Simulation summary

Within r2SCAN meta-GGA, monoclinic Hg<sub>2</sub>SSnTe<sub>2</sub> (C2/m) is found to have an atomic volume of 27.7 A^3/atom.
Lu2N (P63mc) was studied in DFT (PBEsol), where its atomic volume equals 18.2 A^3/atom.
triclinic AsSbSe<sub>4</sub> (P-1) was studied in r2SCAN+D3(BJ), where its atomic volume equals 27.7 A^3/atom.
Ba2Sc2O5 (C2/m) was studied in DFT (PBEsol), where its atomic volume equals 16.2 A^3/atom.
tetragonal BFe<sub>2</sub> (I4/mcm) (↑↑ spin arrangement) was studied in DFT-LDA, where its atomic volume equals 8.2 A^3/atom. When BFe2 (I4/mcm) is measured, the volume is 9.24 Å³/atom (diffraction).
Within DFT (PBEsol), trigonal FeH<sub>6</sub>LiNa<sub>2</sub> (P-3m1) is found to have an atomic volume of 10.7 A^3/atom.
Within PET-OMat-S (machine-learned potential), hexagonal ordered Cd<sub>2</sub>PdGa<sub>0.5</sub>Al<sub>0.5</sub> (P-6m2) is found to have an atomic volume of 19.1 A^3/atom.
Within rMS-RPBEl, orthorhombic CY (Cmcm) is found to have an atomic volume of 16.3 A^3/atom.